r²SCAN run on Ta5W4Co (space group P4/mmm, #123) finished: cell volume per atom = 16 Å³ per atom
MACE-MPA-0 (machine-learned potential) run on Pd3In2 (space group P-3m1) finished: cell volume per atom = 20 Å³ per atom
SevenNet-0 (machine-learned potential) run on Rh4Ni3 (space group Cm, #8), P = 2.5 GPa finished: cell volume per atom = 13 Å³ per atom
PBEsol run on GdY3Ti4O12 (space group Pm, #6) (remark: not the ground state) finished: cell volume per atom = 11 Å³ per atom
r²SCAN run on La3In2Ga (space group P-3m1), +0.8% biaxial strain in the (11-20) plane finished: cell volume per atom = 30 Å³ per atom
PBEsol run on SrRuO3 (space group Pnma) finished: cell volume per atom = 12 Å³ per atom [experiment: volume 12.08 Å³/atom (diffraction)]
HSE06 run on LiLaNiSi (space group F-43m, #216) finished: cell volume per atom = 17 Å³ per atom
GFN1-xTB (tight binding) run on CoPdNi2Si4 (space group Pm, #6), under biaxial strain of +3% in the (001) plane finished: cell volume per atom = 14 Å³ per atom